At the the Bethe-Salpeter equation for an X-ray absorption spectrum (on r2SCAN's bands) level, Dy₂O₂IBr (space group P4mm) shows a BSE absorption cross-section at the first O K-edge peak of 1.40 Mb.
According to r2SCAN, Zr₃Ge₂ (space group P4/mbm) has a shear modulus G of 86 GPa and a Young's modulus of elasticity of 211 GPa.
At the PBE0 level, α-gallia (space group R3̄c) shows an ε_s of 14.2. When Ga2O3 (alpha, corundum, R-3c) is measured, the static permittivity is 12.14 (film, in the basal plane, 300 K, infrared ellipsometry with LST relation).
At the r2SCAN level, Ti2MoCu (space group P4/mmm) shows an E_f of -0.13 eV/atom.